Calculated properties

A Sr atom occupying an Y lattice site (Sr(Y)) in YSc2AlN4 [P2/m] (1/4 substitution) was studied in LDA, where its calculated widest gap near the Fermi level equals 0.314 eV and its calculated gap between filled and empty levels equals 0.000 eV. A neutral Si-on-Ge antisite in SiGe [Pmma] (32-atom cell) was studied in rev-vdW-DF2, where its calculated widest gap near the Fermi level equals 0.404 eV and its calculated gap between filled and empty levels equals 0.404 eV. When Si0.5Ge0.5 (alloy, amorphous) is measured, the optical gap is 1.45 eV (film, hydrogenated a-Si,Ge:H, about 50 at.% Ge, glow discharge, Tauc plot). Within HSE, AlN is found to have a calculated widest gap near the Fermi level of 5.554 eV and a calculated gap between filled and empty levels of 5.554 eV. In the lab, AlN (P63mc) shows a band gap of 6.02 eV (298 K, direct). Within GGA-PBE, the neutral N vacancy (V(N)) (site 1 of 3) in YSc4N5 [Immm] (cell size N_atoms = 30) is found to have a calculated widest gap near the Fermi level of 0.575 eV and a calculated gap between filled and empty levels of 0.000 eV. Within GLLB-SC, neutral Al on the In site (Al(In)) in InGa2AlO6 [R3] (cell size N_atoms = 40) is found to have a calculated widest gap near the Fermi level of 4.609 eV and a calculated gap between filled and empty levels of 4.609 eV. Within LDA, InAlP2 [P-4m2] is found to have a calculated widest gap near the Fermi level of 1.481 eV and a calculated gap between filled and empty levels of 1.481 eV. Experimentally, Al0.5In0.5P (alloy, F-43m) has a smallest direct gap of 2.61 eV (film, 6e+17 carriers per cm³, p-type cladding layer in laser structure, photoreflectance). Within vdW-DF-C09, neutral In on the Ga site (In(Ga)) in InGaSe2 [R3m] (cell size N_atoms = 28) is found to have a calculated widest gap near the Fermi level of 0.504 eV and a calculated gap between filled and empty levels of 0.504 eV. Within HSE06@PBE, a neutral Si-on-Sn antisite (site 3 of 3) in SnSi3 [R3] (24-atom cell) is found to have a calculated widest gap near the Fermi level of 0.828 eV and a calculated gap between filled and empty levels of 0.828 eV. An As atom occupying a Te lattice site (As(Te)) (site 2 of 4) in MgCd4STe4 [Cm] (1/20 substitution) was studied in GGA-PBE, where its calculated widest gap near the Fermi level equals 0.743 eV and its calculated gap between filled and empty levels equals 0.000 eV. A Si atom occupying a N lattice site (Si(N)) in zinc-blende InN (1/16 substitution) was studied in LAK, where its calculated widest gap near the Fermi level equals 0.303 eV and its calculated gap between filled and empty levels equals 0.000 eV. Experimentally, undoped InN (zincblende, F-43m) has a band gap of 0.61 eV (direct). Neutral O in an interstitial position (O(i)) in Ge5SiN8 [F-43m] (cell size N_atoms = 28) was studied in GGA-PBE, where its calculated widest gap near the Fermi level equals 1.004 eV and its calculated gap between filled and empty levels equals 1.004 eV. Neutral H in an interstitial position (H(i)) in InAlO3 [R3c] (cell size N_atoms = 40) was studied in GGA-PBE, where its calculated widest gap near the Fermi level equals 2.178 eV and its calculated gap between filled and empty levels equals 0.000 eV. Ga2AlN3 [Cm] was studied in PBEsol+D3, where its calculated widest gap near the Fermi level equals 2.425 eV and its calculated gap between filled and empty levels equals 2.425 eV. In experiments on Ga2AlN3 (alloy, P63mc), the band gap is 4.09 eV (film, photoluminescence peak). Within HSEsol, SrPbTi2O6 [Pmm2] is found to have a calculated widest gap near the Fermi level of 3.292 eV and a calculated gap between filled and empty levels of 3.292 eV. In the lab, Pb0.5Sr0.5TiO3 (alloy) shows an optical gap of 3.55 eV (film). Within HSE06@PBE, HgInAlTe4 [I-4] is found to have a calculated widest gap near the Fermi level of 1.673 eV and a calculated gap between filled and empty levels of 1.673 eV. LiBaP [P-62m] was studied in PBE0+D3(BJ)-ATM, where its calculated widest gap near the Fermi level equals 2.136 eV and its calculated gap between filled and empty levels equals 2.136 eV. Within r²SCAN, Si is found to have a calculated widest gap near the Fermi level of 0.803 eV and a calculated gap between filled and empty levels of 0.803 eV. In experiments on it, the band gap is 1.17 eV (diamond cubic, 0 K, literature experimental gap versus temperature). A neutral Li interstitial in stishovite (SiO2) [P42/mnm] (24-atom cell) was studied in GGA-PBE, where its calculated widest gap near the Fermi level equals 5.354 eV and its calculated gap between filled and empty levels equals 0.000 eV. When undoped SiO2 (P42/mnm) is measured, the optical gap is 8.75 eV (single crystal, 290 K, optical absorption threshold). Within GGA-PBEsol, Ge substituting for As (site 1 of 6) in Ga7AlAs8 [Pm] (1 in 16) is found to have a calculated widest gap near the Fermi level of 0.524 eV and a calculated gap between filled and empty levels of 0.000 eV. Within HSE, Mg3SeTe2 [P6_3mc] is found to have a calculated widest gap near the Fermi level of 2.702 eV and a calculated gap between filled and empty levels of 2.702 eV. A neutral O vacancy (3-fold site) in Hf3TiO8 [I-42m] (24-atom cell) was studied in SCAN, where its calculated widest gap near the Fermi level equals 2.590 eV and its calculated gap between filled and empty levels equals 0.802 eV. Within mBJ, pyrite-type ZnSe2 [Pa-3] is found to have a calculated widest gap near the Fermi level of 1.486 eV and a calculated gap between filled and empty levels of 1.486 eV. A P atom occupying a Te lattice site (P(Te)) in Li3SbTe4 [P-43m] (1/16 substitution) was studied in HSE (remark: doubtful), where its calculated widest gap near the Fermi level equals 1.001 eV. Neutral Si on the Sn site (Si(Sn)) (6-fold site) in Sn3Ge2SiN8 [C2/m] (cell size N_atoms = 28) was studied in AM05, where its calculated widest gap near the Fermi level equals 1.170 eV and its calculated gap between filled and empty levels equals 1.170 eV.